DFT results

Compound & Symmetry & System & Theory & Result & expt. \\
\hline
AcI3 (actinium(III) iodide) & Cmcm & - & r2SCAN+D4 & net magnetic moment μ 0.00 μB per atom & - \\
TlSe-type thallium indium sulfide & I4/mcm & - & HSE06 with spin-orbit coupling & calculated band gap 1.18 eV & TlInS2 (C2/c): band gap 2.2 eV (indirect) \\
MgC2 (magnesium dicarbide) & P42/mnm & - & HSE06 & formation energy from the elements 0.41 eV atom⁻¹ & formation enthalpy 21 kcal/mol, or 0.304 eV/atom (298 K) \\
Cs2AgSb & Cmcm & - & HSE06 & calculated band gap 1.79 eV & - \\
AcBiFe2O6 & Imm2 & - & r2SCAN+U & maximum altermagnetic spin splitting 0.24 eV; mean altermagnetic band splitting 0.042 eV; energy of the lowest non-altermagnetic order relative to the lowest altermagnetic order 70.5 meV per magnetic atom & - \\
SrPS3 & P21/c & - & PBE & calculated min. direct gap 3.07 eV & - \\
orthorhombic perovskite cupric selenite & - & - & r2SCAN+rVV10 & largest site-resolved magnetic moment 0.67 Bohr magnetons; μ_0M_s 0.20 T; energy change from FM to the most stable non-FM ordering 4 meV per magnetic atom & saturation moment per atom 0.16 μB (powder, SQUID magnetometry in 1 T); CuSeO3 (monoclinic, P21/c): ordered moment 0.73 μB (for Cu, 1.5 K, neutron diffraction) \\
MgZnS2 & I-42d & - & r²SCAN & mean atomic volume 21.1 Å^3/atom & - \\
TlLaF6 & C2 & - & r²SCAN & formation energy from the elements -3.23 eV atom⁻¹ & - \\
TlReF6 & R-3m & - & HSE06 & calculated band gap 1.84 eV & - \\
MgNi2H6 & Fd-3m & - & r²SCAN & calculated band gap 0.00 eV & - \\
MgRh7H2 & P4/mmm & - & PBE & net magnetic moment μ 0.00 μB per atom & - \\
ThIn & Pm-3m & - & r²SCAN & calculated band gap 0.00 eV & - \\
LaPt2Si2 & I4/mmm & - & r²SCAN & compression modulus 149 GPa & - \\
Y3Mg3Co4 & Amm2 & - & r²SCAN & mean atomic volume 20.3 Å^3/atom & - \\
CsAlMo2O8 (caesium aluminium molybdate) & P-3 & - & r²SCAN & compression modulus 16 GPa & - \\
RbU2O6 & P4/nmm & - & LDA & reflectance at a wavelength of 58.4 nm from time-dependent density functional theory 7.2 %; reflectance at a wavelength of 30.4 nm from time-dependent density functional theory 1.87 %; attenuation length at a wavelength of 58.4 nm from time-dependent DFT 8.2 nm; attenuation length at a wavelength of 30.4 nm from time-dependent DFT 14.0 nm & - \\
HfZrCo2 & Fm-3m & double counting: fixed, kelvin: 600 & PBEsol+DMFT at 600 K with a fixed double counting, paramagnetic & DMFT-calculated electronic gap of the paramagnet 0.0 eV; m*/m_band (DMFT) 1.6; γ per formula unit (DMFT) 16.2 mJ/(mol K²); largest persistent on-site moment along one axis in the paramagnetic DMFT solution 0.4 Bohr magnetons; largest equal-time local moment ⟨m_z²⟩^(1/2) from dynamical mean-field theory (DMFT) 1.48 Bohr magnetons & - \\
PbHf2O6 & P42/mnm & - & r²SCAN & net magnetic moment μ 0.00 μB per atom & - \\
Ca2HfGeO6 & P21/c & - & PBE & net magnetic moment μ 0.00 μB per atom & - \\
Fe3F10 & P-1 & - & PBE & net magnetic moment μ 0.31 μB per atom & - \\
spinel copper cobalt sulfide & - & - & PBE & mean atomic volume 15.2 Å^3/atom & volume 15.14 Å³/atom (diffraction) \\
TaVW2 & Fm-3m & - & r²SCAN & formation energy from the elements -0.04 eV atom⁻¹ & - \\
CuP2 (copper diphosphide) & P21/c & - & DD-r2SCANH with spin-orbit coupling & DD-r²SCANH direct–fundamental gap difference Eg,dir − Eg 0.01 eV & - \\
BaZn2As2 & P-3m1 & - & r2SCAN+rVV10 & mean atomic volume 23.7 Å^3/atom & BaZn2As2 (Pnma): volume 23.19 Å³/atom (diffraction) \\
BaSrTc2O6 & P63/mmc & - & HSE06 & calculated band gap 2.80 eV & - \\
BiIrOS2 & Pnma & - & HSE06 & calculated min. direct gap 1.41 eV & - \\
CrI2 & Pnnm & - & r2SCAN+U+rVV10 & mean atomic volume 33.8 Å^3/atom & CrI2 (Cmc21): volume 33.43 Å³/atom (diffraction) \\
Ag2MgGeS4 & I-42m & - & r²SCAN & calculated band gap 1.31 eV & - \\
FeCo2Ir2 & I4/mmm & - & r²SCAN & net magnetic moment μ 1.84 μB per atom & - \\
IrCu3H6 & P-31c & - & r²SCAN & mean atomic volume 9.8 Å^3/atom & - \\
Mg4O3F2 & P-3m1 & - & vdW-DF3-opt2 & mean atomic volume 10.2 Å^3/atom & - \\